1. CsSrGa4H4 (space group P2/m), neutral C interstitial, 40-atom cell: DFT (r2SCAN) density of states within about 0.4 eV of the Fermi level 0.120 states/eV per atom
2. full-Heusler Co$_{2}$FeSi, neutral $\mathrm{V_{Si}}$ center, 32-atom host supercell: DFT (PBEsol) density of states within about 0.4 eV of the Fermi level 0.607 states/eV per atom, spin polarisation near the Fermi level -26.10 %, net spin moment of the cell 41.62 μB, largest spin moment on one atom 2.745 μB
3. orthorhombic CuMgPI (space group Pmm2), $\mathrm{Te_{P}}$ center, 12.5% Te-doped: DFT (PBE) (remark: doubtful) density of states within about 0.4 eV of the Fermi level 0.332 states/eV per atom
4. hexagonal diamond Sn (space group P6$_{3}$/mmc), $\mathrm{As_{Sn}}$ center, 2.78% As-doped: DFT (PBE) density of states within about 0.4 eV of the Fermi level 0.167 states/eV per atom
5. tetragonal ordered Hf$_{0.8}$Ti$_{0.2}$N (space group I4/mmm), neutral $\mathrm{O_{i}}$ center, 50-atom host supercell: DFT (PBEsol) density of states within about 0.4 eV of the Fermi level 0.303 states/eV per atom
6. ThCr2Si2-type Co$_{2}$LaP$_{2}$: vdW-DF-cx density of states within about 0.4 eV of the Fermi level 0.789 states/eV per atom, spin polarisation near the Fermi level 13.68 %, largest spin moment on one atom 0.361 μB [observed: ordered moment = 0.44 μB (for Co, by neutron diffraction, on a polycrystal)]
7. Nb3W3C5 (space group Cm), B substituting for C (site 1 of 3), 6.67% B: DFT (PBE) density of states within about 0.4 eV of the Fermi level 0.416 states/eV per atom
8. WHfS4 (space group Imma): RPBE density of states within about 0.4 eV of the Fermi level 0.439 states/eV per atom
9. tetragonal YB$_{2}$C$_{2}$ (space group P4/mbm): rev-vdW-DF2 density of states within about 0.4 eV of the Fermi level 0.172 states/eV per atom
10. tetragonal Pd$_{3}$Co$_{5}$N$_{2}$ (space group I4/mmm): DFT (PBE) density of states within about 0.4 eV of the Fermi level 1.168 states/eV per atom, spin polarisation near the Fermi level -64.75 %, largest spin moment on one atom 1.641 μB
11. hexagonal MoNbS$_{4}$ (space group P$\bar{6}$m2), neutral $\mathrm{V_{S}}$ center (next to 3 Mo), 24-atom host supercell: PBE+D3(BJ) density of states within about 0.4 eV of the Fermi level 0.469 states/eV per atom
12. monoclinic Ta$_{3}$Ge$_{5}$Si (space group C2), neutral $\mathrm{V_{Ta}}$ center (next to 9 Ge and 1 Si), 27-atom host supercell: DFT (PBEsol) density of states within about 0.4 eV of the Fermi level 0.338 states/eV per atom
13. PdAu3 (space group I4/mmm), neutral O interstitial, 32-atom cell: DFT (r2SCAN) density of states within about 0.4 eV of the Fermi level 0.321 states/eV per atom
14. CaMg2 (space group P63/mmc): DFT (PBE) density of states within about 0.4 eV of the Fermi level 0.600 states/eV per atom
15. monoclinic Pb$_{4}$Si$_{4}$C$_{5}$Ge$_{3}$ (space group Pm): r²SCAN+SOC density of states within about 0.4 eV of the Fermi level 0.189 states/eV per atom
16. monoclinic W$_{2}$As$_{3}$ (space group C2/m): DFT (PBE) density of states within about 0.4 eV of the Fermi level 0.406 states/eV per atom